Formula & Symmetry & System & Theory & Remark & Result & measured \\
\hline
RhMg$_{16}$Sr$_{7}$P$_{16}$ & Cm & - & DFT (PBEsol) & the magnetic order is undecided & net moment 0.02 μB per atom & - \\
(11$\bar{2}$0) Sc$_{5}$Te$_{3}$ surface & P6$_{3}$/mcm & - & r2SCAN meta-GGA & - & work function 3.72 eV & - \\
Nb2C & P-3m1 & interstitial N & DFT (PBEsol) & - & binding energy of one added N atom 2.73 eV; volume that one added N atom takes up 2.0 Å³; change of the cell's net moment with one N atom added 0.00 μB & - \\
Ba3Mo2O8 & C2/c & (11-1) surface & r2SCAN meta-GGA & perhaps lowered by a distortion & surface energy 0.50 J/m² & - \\
Zr$_{3}$Sc$_{2}$N$_{4}$ & P$\bar{3}$m1 & - & r2SCAN meta-GGA & - & net moment 0.00 μB per atom & - \\
(0 0 1) Ni$_{2}$LaAsO$_{6}$ surface & P1 & - & r2SCAN+U+rVV10 & may be polar & surface energy 1.33 J/m² & - \\
Na$_{2}$CrO$_{4}$ (sodium chromate(VI)) & Cmcm & - & r2SCAN+U & - & volume 13.5 Å³ per atom & volume = 13.84 Å³/atom (diffraction) \\
Sn$_{7}$Ti$_{3}$O$_{20}$ & Cmmm & - & r2SCAN meta-GGA & - & density 6.18 g/cm³; energy above competing phases 30 meV/atom; cohesive energy 5.37 eV/atom & - \\
AuScW2O8 & P2/c & (012) surface & r2SCAN meta-GGA & - & surface energy 0.34 J/m² & - \\
Ni7PdSi8 & P-1 & interstitial H & r2SCAN meta-GGA & - & binding energy of one added H atom -1.03 eV; volume that one added H atom takes up 3.1 Å³; change of the cell's net moment with one H atom added 0.00 μB & - \\
BaPtIn2 & Cmcm & (130) surface & r2SCAN meta-GGA & - & work function 3.37 eV & - \\
BaCuN & C2/c & - & r2SCAN meta-GGA & - & net moment 0.00 μB per atom & - \\
Zn$_{3}$CdS$_{4}$ & P$\bar{4}$3m & - & HSE06 hybrid DFT & - & net moment 0.00 μB per atom & - \\
Hg$_{2}$CuBTe$_{4}$ & I$\bar{4}$ & - & r2SCAN+rVV10 & - & elongation of the equilibrium shape 1; flatness of the equilibrium shape 1.21; share of the equilibrium shape on its main form of face 73 %; mean surface energy of the equilibrium shape 0.38 J/m²; formation energy of a 5 nm particle 0.073 eV per atom; sphericity of the equilibrium shape 0.92 & - \\
PbCd2Cl6 & P-31m & - & r2SCAN meta-GGA & - & density 4.33 g/cm³; energy above competing phases 14 meV/atom; cohesive energy 2.79 eV/atom & - \\
(1 1 0) Zn$_{2}$Au$_{4}$Ce surface & I4/mmm & - & r2SCAN meta-GGA & - & adsorption energy of whole H2O in r2SCAN -0.92 eV & - \\